DFT results

We ran DFT (PBEsol) on GdCsS₂ (space group R-3m, No. 166) and found that its net magnetization is 1.75 μ_B/atom.
We ran TM on Ir₃Mn (space group P6₃/mmc, No. 194) (remark: not the ground state) and found that its net magnetization is 0.49 μ_B/atom.
We ran WC on α-manganese selenide (remark: not the ground state) and found that its net magnetization is 2.16 μ_B/atom.
When CrInFCl₂ (space group P4/mmm, No. 123) is calculated with DFT (r2SCAN), the net magnetization is 0.80 μ_B/atom.
When Co₃Pt (space group Pm-3m, No. 221) is calculated with DFT (PBEsol), the net magnetization is 1.38 μ_B/atom.
When BiU₂SbTe₂ (space group P-4m2, No. 115) (1 + 1 superlattice) is calculated with DFT (PBEsol), the net magnetization is 0.88 μ_B/atom.
We ran rev-vdW-DF2 on vanadium diselenide (space group P-3m1, No. 164) and found that its net magnetization is 0.15 μ_B/atom.
We ran DFT (r2SCAN) on Au₂NiFe (space group P4mm, No. 99) (remark: doubtful: it relaxed to a cell whose proportions differ from the given one's by over 8%) and found that its net magnetization is 0.96 μ_B/atom.
When Bi₂CuFe₃Sb₂Te₄ (space group Pm, No. 6) (1 + 1 superlattice) is calculated with hybrid DFT (HSE06) (remark: not the ground state), the net magnetization is 0.75 μ_B/atom.
When CoNiCuSn (space group Amm2) (1 + 1 superlattice) is calculated with SOGGA, the net magnetization is 0.03 μ_B/atom.
We ran optB88-vdW on CoRu₃Sc₂ (space group R-3m, No. 166) and found that its net magnetization is 0.09 μ_B/atom.
When W₂FeMnP₄ (space group P-3m1, No. 164) (1 + 1 superlattice) is calculated with DFT (r2SCAN), the net magnetization is 0.49 μ_B/atom.
When Pb₄Rh₃Co₃Ba₂ (space group P6/mmm, No. 191) (1 + 1 superlattice) is calculated with BLYP (remark: doubtful), the net magnetization is 0.00 μ_B/atom.
We ran BEEF-vdW on Sn₂FeTaLa (space group Cmme, No. 67) (1 + 1 superlattice) and found that its net magnetization is 0.48 μ_B/atom.
We ran hybrid DFT (HSE06) on GaAlFe₂Mn₄ (space group Pmmm, No. 47) (1 + 1 superlattice) and found that its net magnetization is 2.30 μ_B/atom.
When HfTiFe8Zn2 (space group P-4m2) (1 + 1 superlattice) is calculated with DFT (r2SCAN) (remark: doubtful: differences from other cells or methods may come from unequal k-meshes, smearings or other settings), the net magnetization is 1.12 μ_B/atom.
When Pt₆FeCr (space group Pmma, No. 51) (2 + 2 superlattice) is calculated with WC, the net magnetization is 0.90 μ_B/atom.
We ran OFR2 on MnNbCo4 (space group F-43m) (1 + 1 superlattice) and found that its net magnetization is 1.38 μ_B/atom.
When TmCd3 (space group Pm-3m) is calculated with LDA+U, the net magnetization is 0.29 μ_B/atom.
When Sr2FeRuO6 (space group Fm-3m) is calculated with DFT (r2SCAN), the net magnetization is 0.80 μ_B/atom.
We ran hybrid DFT (HSE06) on MnCuNaTeSe (space group P3m1, No. 156) (1 + 1 superlattice) and found that its net magnetization is 1.00 μ_B/atom.
When WVO₄ (space group Pmn2₁, No. 31) (2 + 2 superlattice) is calculated with HISS, the net magnetization is 0.36 μ_B/atom.
When Co₂WRu (space group P2/m, No. 10) (4 + 4 superlattice) is calculated with DFT (PBEsol), the net magnetization is 0.10 μ_B/atom.
When VCaSrO₃ (space group P2/m, No. 10) (1 + 1 superlattice) is calculated with DFT (r2SCAN) (remark: not the ground state), the net magnetization is 0.50 μ_B/atom.
When RuCo₃Ta₂ (space group R-3m, No. 166) is calculated with DFT (PBEsol) (remark: doubtful), the net magnetization is 0.07 μ_B/atom.
We ran DFT (PBEsol) on AlCoFeMnSc₂ (space group P2/m, No. 10) (2 + 2 superlattice) and found that its net magnetization is 0.43 μ_B/atom.
We ran DFT (PBEsol) on Al₄WCrTi₄ (space group P4/m, No. 83) and found that its net magnetization is 0.27 μ_B/atom.
When inverse Heusler Fe2CoSi (space group F-43m) is calculated with OFR2, the net magnetization is 1.25 μ_B/atom. In the lab, Fe2CoSi (F-43m) shows a saturation moment per atom of 1.3 μB (polycrystal, 1.8 K, SQUID magnetometry).
We ran DFT (r2SCAN) on cobalt monosilicide (space group Pmmn, No. 59) and found that its net magnetization is 0.29 μ_B/atom.
When CoFe3PdNi (space group Pm) is calculated with AM05, the net magnetization is 1.74 μ_B/atom.
We ran DFT (PBEsol) on Fe₂MnGe (space group P4/mmm, No. 123) and found that its net magnetization is 1.53 μ_B/atom. As measured, Fe2MnGe (hexagonal DO19, P63/mmc) has a saturation moment per atom of 1.255 μB (5 K, vibrating sample magnetometry).
When Au₄Ni₂RuFe (space group P4mm, No. 99) (1 + 1 superlattice) is calculated with DFT (r2SCAN) (remark: doubtful: the cells may be in different spin or electronic states, so their differences needn't come from the stated change), the net magnetization is 0.79 μ_B/atom.